Ba2AgP [Fm-3m] by HSE => computed minimum direct band gap 0.90 eV
BiScGaO4 [R-3m] by r²SCAN => net magnetization 0.00 Bohr magnetons per atom
NaTeO3 [R3], (11-20) surface by r²SCAN => γ_surf 0.47 J/m^2
WMoS4 [Pmma] by r²SCAN+D4 => volume per atom 18.2 Å^3/atom
HgCdIn4Se8 [F-43m] by r²SCAN => formation energy per atom -0.65 eV atom⁻¹
ZrNbN2 [R-3m] by r²SCAN => formation energy per atom -1.54 eV atom⁻¹
BeTe [F-43m], temperature: 300 by Boltzmann equation in r²SCAN => Tr(κL)/3 at 300 K from DFT (r2SCAN) and the Boltzmann transport equation 77.35 W m⁻¹ K⁻¹, lowest directional κL at 300 K (r2SCAN) 77.3 W m⁻¹ K⁻¹, κL,max/κL,min at 300 K (r2SCAN, BTE) 1.00, mean phonon Γ/ω at 300 K (r2SCAN BTE) 0.23 %, Wigner coherence term as a fraction of the total lattice thermal conductivity at 300 K (r2SCAN, Boltzmann transport) 0.23 %
LaYAl2O6 [Pmn21] by MPB, on r²SCAN with the gap of HSE06 => short-wavelength limit of anomalous group-velocity dispersion in a waveguide 511 nm
LaRuSi3 [Cmmm] by r²SCAN => formation energy per atom -0.57 eV atom⁻¹
VCoB [P-62m] by GGA-PBEsol => density 7.23 g/cm³, energy relative to competing phases 22 meV/atom, DOS at EF 0.85 per eV per atom
lanthanum oxytelluride (La2O2Te) [P-3m1] by HSE => computed minimum direct band gap 2.17 eV, computed band gap including spin-orbit coupling 1.76 eV
Th3P4-type Th3As4, carriers: electrons by PBEsol, with HSE06's band energies => μn from full matrix elements, maximum over axes 540 cm2/V·s, electron weighted mobility μw (mobility × DOS mass^(3/2)) 180 cm2/V·s, electron transport lifetime τtr 99 fs, thermopower magnitude at an electron density of 10¹⁸ cm⁻³ from the same model 370 μV K⁻¹, relative contribution of acoustic phonons to the resistivity for conduction electrons, to the nearest 5 per cent 5 %, DOS effective mass m*d of electrons with HSE06 band energies 0.49 m_0
gamma′-gallium monoselenide by r²SCAN+rVV10 => formation energy per atom -0.67 eV atom⁻¹; vs lab value: GaSe (phase not stated): formation enthalpy = -35 kcal/mol (298 K, combustion calorimetry)
KAsOF2 [Pnma], temperature: 300 by Boltzmann equation in PET-MAD, on a structure that the potential relaxed and DFT didn't => avg. phonon linewidth/frequency (300 K, BTE, ML potential) 10.75 %
GaAl3N4 [R3m] by HSE => computed energy gap 3.91 eV; vs lab value: Al0.75Ga0.25N (alloy, wurtzite, P63mc): band gap = 5.25 eV (film, 300 K, deep-UV photoluminescence)
Zr5CoSb3 [P63/mcm], (11-20) facet, spin-restricted by GGA-PBEsol => electron work function 4.05 eV
LiCuCl4 [P21/c] by Boltzmann equation in r²SCAN+U+rVV10 => relative contribution of phonon coherences to the lattice thermal conductivity at 300 K (BTE, r2SCAN+U) 11.85 %, minimum over directions of the lattice thermal conductivity κl at 300 K from Boltzmann transport using r2SCAN with a Hubbard U correction 0.59 W m⁻¹ K⁻¹, ratio of maximum to minimum directional lattice thermal conductivity at 300 K from the Boltzmann transport equation with r2SCAN+U 3.25, mean relative phonon linewidth at 300 K (BTE, r2SCAN+U) 6.19 %, directionally averaged κL at 300 K (BTE, r2SCAN+U) 1.43 W m⁻¹ K⁻¹
CuAsTeSe [P21/c] by r²SCAN => shear modulus 13 GPa, Young's modulus (Y) 33 GPa
Y2Mg17 [R-3m] by r²SCAN => shear modulus 31 GPa, Young's modulus (Y) 73 GPa
ThPaSbTe [P4/nmm] by r²SCAN => formation energy per atom -0.91 eV atom⁻¹
GeSiAs [R-3m] by HSE => computed minimum direct band gap 0.62 eV
silicon sesquitelluride (Si2Te3) [P1], temperature: 600, bands: hse06, carriers: electrons, doping: 19 by phonons at Γ and the response to a field (r²SCAN+rVV10) => static dielectric constant εs (AMSET input) 8.3, effective phonon energy for polar optical scattering 25 meV
Ni3As [I-4] by r²SCAN => K0 189 GPa
Y3AsN4 [R3m] by QSGW with the vertex => vertex-corrected QSGW band gap 1.44 eV, Eg^dir (QSGW + vertex) 2.39 eV
RaPbGe [Pnma] by r²SCAN => net magnetization 0.00 Bohr magnetons per atom
In2SbTe4 [R-3m] by linear response in PBEsol => total EPC strength 0.49
PbCdTe2 [I-42d] by r²SCAN => volume per atom 41.3 Å^3/atom
In2NbS2 [P63/mmc] by vdW-DF-cx => formation energy per atom -0.79 eV atom⁻¹
Cs2Hf3Ge3WO16 [Cm] by r²SCANh => volume per atom 22.2 Å^3/atom
MgZr7O15 [P-1] by r²SCAN => density 5.66 g/cm³, energy relative to competing phases 69 meV/atom, cohesive energy of the solid 7.25 eV atom⁻¹
KMo3Se3 [P63/m] by r²SCAN, from the optical spectrum => plasma frequency of the Drude term 1.74 eV
PbSn2GeTe4 [Cm] by r²SCAN+rVV10 => κph,a (300 K, r2SCAN BTE) 0.69 W m⁻¹ K⁻¹, component of the lattice thermal conductivity tensor along b at 300 K (DFT-r2SCAN, BTE) 1.01 W m⁻¹ K⁻¹, c-axis lattice thermal conductivity at 300 K from the Boltzmann transport equation with r2SCAN 0.87 W m⁻¹ K⁻¹, cutoff MFP giving half of the total lattice thermal conductivity at 300 K by the BTE with the r2SCAN meta-GGA 8.0 nm, average lattice thermal conductivity κL at 300 K without isotope scattering (Boltzmann transport equation, r2SCAN) 0.84 W m⁻¹ K⁻¹, proportion of heat-carrying phonon scattering due to four-phonon interactions in an r2SCAN BTE calculation at 300 K 16.4 %